Computed values

SrCaPd (R3m) | r2SCAN | volume: 35.3 Å³/atom
CdSc2S4 (Fd-3m) | r2SCAN+rVV10 | volume: 22.1 Å³/atom
SmS (samarium(II) sulfide) (Fm-3m) | PBE | volume: 22.7 Å³/atom; vs experiment: volume = 23.15 Å³/atom (diffraction)
LiFeS2 (P1) | r2SCAN | volume: 19.7 Å³/atom
Cs2ScAlS4 (C2) | r2SCAN+rVV10 | volume: 31.9 Å³/atom
CeVB4 (P6/mmm) | r2SCAN | volume: 9.8 Å³/atom
Ni3Ga7 (Im-3m) | r2SCAN | volume: 14.6 Å³/atom
Mn2CrO4 (C2/c) | r2SCAN+U | volume: 11.0 Å³/atom
SrSnN2 (R-3m) | r2SCAN | volume: 14.4 Å³/atom
Ba2ZnF6 (P-3m1) | PBE | volume: 15.1 Å³/atom
RhVO4 (rhodium orthovanadate) (P-42_1m) | r2SCAN+rVV10 | volume: 10.0 Å³/atom
Ta3Co2B3Te (C2/m) | r2SCAN+rVV10 | volume: 13.2 Å³/atom